PbZn₄Te₅ [P3m1, no. 156] | DFT-r2SCAN | volume 30.2 Å^3/atom
Ni₂TiTe₂ [R-3m, no. 166] | r²SCAN+rVV10 | volumetric mass density 6.98 g/cm³ | E_compound − E_competing phases 42 meV atom⁻¹ | crystal binding energy relative to isolated atoms 4.45 eV per atom | N(E_F) 0.44 per eV per atom
Li5Hg3 [P63/mcm], wavelength: 633, thickness: 10 | PBEsol, from the optical spectrum | intraband plasma energy ħω_p 5.23 eV
Cs₄Rb₂(O₂)₃ [Immm, no. 71] | DFT-HSE06 | computed smallest direct band-gap energy E_g,dir 3.22 eV
TlBS₂ [R-3m, no. 166] | r²SCAN+rVV10 | formation energy per atom -0.56 eV per atom
HgV₂O₆ [C2/m, no. 12] | DFT-r2SCAN | volumetric mass density 5.53 g/cm³ | E_compound − E_competing phases -15 meV atom⁻¹ | crystal binding energy relative to isolated atoms 5.04 eV per atom
YSeCl [Pmmn] | an optimally tuned hybrid (PBE-based, with a spin-orbit correction) | computed lowest direct band gap minus fundamental band gap from the optimally tuned hybrid 0.10 eV
SrSnGe [Cmcm] | DFT-r2SCAN | formation energy per atom -0.45 eV per atom
Y₂HfO₅ [Cmcm, no. 63] | HSE06, of the electrons alone, at long wavelengths | linear birefringence 0.041 | RI 1.836
Pb2(CN2)S [C2/m] | r²SCAN+rVV10 | formation energy per atom -0.18 eV per atom
TlHf₂N₃ [R-3m, no. 166] | r²SCAN+rVV10 | computed E_gap 0.00 eV
HgWO₄ [C2/c, no. 15] | DFT-HSE06 | net magnetic moment μ 0.00 μB/atom
Sr₂CaWO₆ [P2₁/c, no. 14] | DFT-r2SCAN | formation energy per atom -3.06 eV per atom
LiMg₂Pt [Fm-3m, no. 225] | r²SCAN, from the optical spectrum | intraband plasma energy ħω_p 6.92 eV
MgRhCd [I4mm, no. 107] | DFT-r2SCAN | formation energy per atom -0.32 eV per atom
ZrNiAl₅ [P4/mmm, no. 123] | DFT-r2SCAN | ρ(300 K) for 8 nm × 8 nm wire from r2SCAN 28.9 μΩ·cm
AgOCN [P21/m] | r²SCAN+rVV10 | static ε_r 7.0
Se [P-3m1, no. 164] | r²SCAN+D4 | formation energy per atom 0.21 eV per atom; vs experiment: Se (P21/c): formation enthalpy 2.151 kJ/mol (0 K, evaluated calorimetry)
BaB₂P₄ [C2, no. 5] | DFT-r2SCAN | optical dielectric constant 7.68
HfSnO₄ [Cmmm, no. 65] | a calculation of effective masses (r²SCAN on HSE06's structure, without spin-orbit coupling) | average effective mass of holes 1.84 m_0 | electron density-of-states effective mass 0.37 m_0 | electron effective mass in the lightest direction 0.35 m_0 | electron effective mass in the heaviest direction 0.43 m_0 | vertical energy gap from the conduction band edge to the next band up 2.01 eV | m*_DOS,h 1.79 m_0
RbTaMoO₆ [Cc, no. 9] | DFT-r2SCAN (remark: without LO-TO splitting) | maximum zone-center phonon frequency (no LO-TO splitting) 957 cm-1
ReOsB₄ [P-6m2, no. 187] | DFT-r2SCAN | volume 9.0 Å^3/atom
Li₆Tl₂Si [Cmmm, no. 65] | DFT-r2SCAN | net magnetic moment μ 0.00 μB/atom
Ta₃TeSe₅ [Cm, no. 8] | r²SCAN+rVV10 | maximum plasma frequency over all directions 3.13 eV | average in-plane plasma frequency 2.37 eV
Li₆BeO₄ [Fd-3m, no. 227] | DFT-r2SCAN | volumetric mass density 2.17 g/cm³ | E_compound − E_competing phases 20 meV atom⁻¹ | crystal binding energy relative to isolated atoms 4.39 eV per atom
Na₃TlPt₂Se₄ [P2₁, no. 4] | HSE06 with spin-orbit coupling | CBM spin splitting (HSE06) 29 meV | valley splitting energy at the top of the valence band with the HSE06 hybrid functional 0.000 meV | HSE06 lowest direct band gap minus fundamental band gap, both including spin–orbit coupling 0.24 eV
alpha-HfNBr | HSE06+D3 | volume 20.4 Å^3/atom; vs experiment: volume 21.12 Å³/atom (diffraction)
perovskite KMgF₃ | DFT-HSE06 | computed E_gap 9.43 eV
Hf₃RhN [Cmcm, no. 63] | DFT-r2SCAN | volume 16.2 Å^3/atom
PtHfSe₂S₂ [R-3m, no. 166] | Boltzmann equation in r²SCAN+D4 | Tr(κ_L)/3 at 300 K from DFT (r2SCAN) and the Boltzmann transport equation 25.98 W m⁻¹ K⁻¹
CrTeCl [I4₁md, no. 109] | DFT-HSE06 | computed E_gap 1.07 eV
MgTa₃H₄ [C2/m, no. 12] | DFT-r2SCAN | net magnetic moment μ 0.00 μB/atom